First-principles data

r²SCAN predicts that TaNi2Pd in P21/m has a net magnetic moment μ of 0.0 Bohr magnetons per atom.
the study of a defect in DD-RSH-CAM (with r²SCAN's lattice and size correction) gives H in an interstitial position in Cd3MgNa6Sb2O12 in P2 a formation energy of interstitial H⁺ with the Fermi level at the valence band maximum (DD-RSH-CAM, H2 gas reference) of -2.75 eV.
r²SCAN predicts that CsSc3Zr4N8 in P3m1 has an E_form of -1.8 eV/atom.
r²SCAN+rVV10 gives Na3SbO in P2_1 a bulk modulus B0 of 22 GPa.
r²SCAN predicts that CsTa13GaTe4 in Pmmm has a net magnetic moment μ of 0.0 Bohr magnetons per atom.
r²SCAN gives Al6Ga5Mg2Li11O24 in C2/m a bulk modulus B0 of 153 GPa.
r²SCAN predicts that AlLiGeSiN4 in I-4 has an average volume per atom of 10 Å3/atom.
r²SCAN gives a (031) slab of Zn2Sr in Imma (remark: perhaps lowered by a distortion) a surface energy per unit area of 0.8 J/m².
r²SCAN+U gives Mg15TiV4O20 in P-1 a density of 4.07 g cm⁻³ and a signed distance to the hull of all other phases (positive above) of 35 meV atom⁻¹.
vdW-DF-cx gives a (01-11) slab of Pt2B in P-3m1 a work function φ of 5.5 eV.
r²SCAN predicts that Ca3EuCl4F4 in P4mm has a bulk modulus B0 of 57 GPa.
r²SCAN predicts that a (110) slab of TaZn3N4 in Pmn2_1 has a surface energy per unit area of 1.0 J/m².
HSE gives RaBON in R3c a theoretical electronic band gap of 3.5 eV.
GGA-PBEsol predicts that Sr3SiO5 in Pa-3 has a net magnetic moment μ of 0.0 Bohr magnetons per atom.
HSE gives Ga4Sc2O9 in C2/m (carriers: electrons) a minimum direct CB1–CB2 splitting near the CBM (HSE06, up to 5 eV) of 0.63 eV.
Experiment gives ZrN (Fm-3m) a bulk modulus of 216 GPa (single crystal, from measured single-crystal elastic constants). r²SCAN gives ZrN in P6_3/mmc a bulk modulus B0 of 259 GPa.
r²SCAN predicts that Al6Sc4MgO16 in Cm has an optical dielectric constant calculated with r2SCAN of 3.35.
r²SCAN+rVV10 gives CdCO3·H2O in C2/c an E_form of -1.3 eV/atom.
r²SCAN gives a (010) slab of Cu2Sr3Ge3 in Cmcm a surface energy per unit area of 0.8 J/m².
r²SCAN predicts that ScCoGa in Pnma has a density of 6.23 g cm⁻³, a signed distance to the hull of all other phases (positive above) of 78 meV atom⁻¹, an E_coh of 4.30 eV/atom and a density of states at the Fermi level of 0.60 per eV per atom.
r²SCAN predicts that BePt2Li in Fm-3m has a bulk modulus B0 of 182 GPa.
r²SCAN gives GaCo2GeSb in P3m1 a shear modulus of 36.6 GPa and a modulus of elasticity in tension of 100 GPa.
r²SCAN+rVV10 gives Bi8MgCa15I8 in Pc a bulk modulus B0 of 29 GPa.
r²SCAN predicts that a (11-20) slab of SnInScZnO6 in R3 has a surface energy per unit area of 1.5 J/m².